r²SCAN+U run on Ba16Co15MnO48 (P-1) finished: atomic volume = 13.4 A^3/atom
r²SCANh run on Sn7HfO16 (Immm, No. 71) finished: atomic volume = 12.0 A^3/atom
r2SCAN meta-GGA run on α-Si3N4 (P31c) finished: atomic volume = 10.4 A^3/atom; vs experiment: volume = 10.49 Å³/atom (diffraction)
r2SCAN meta-GGA run on Pt2Sc5Sb (I4/mcm, No. 140) finished: atomic volume = 21.1 A^3/atom
r2SCAN meta-GGA run on Pt7Ni5 (C2/m, No. 12) finished: atomic volume = 13.6 A^3/atom
r2SCAN meta-GGA run on Pb3Sr7N2 (I4/mmm, No. 139) finished: atomic volume = 31.5 A^3/atom
r2SCAN meta-GGA run on RhLa3Se2 (I4/mmm, No. 139) finished: atomic volume = 28.2 A^3/atom
r2SCAN meta-GGA run on TiFe2O5 (C2/c, No. 15) finished: atomic volume = 10.4 A^3/atom; vs experiment: volume = 10.43 Å³/atom (diffraction)
OFR2 run on Co4FeMn3 (P4/mmm, No. 123) finished: atomic volume = 11.2 A^3/atom
r2SCAN meta-GGA run on MgRbBO3 (P2_13, No. 198) finished: atomic volume = 13.9 A^3/atom
r2SCAN meta-GGA run on InHf2B (P6_3/mmc, No. 194) finished: atomic volume = 19.0 A^3/atom
r2SCAN meta-GGA run on Mo2C (P-31m, No. 162) finished: atomic volume = 12.4 A^3/atom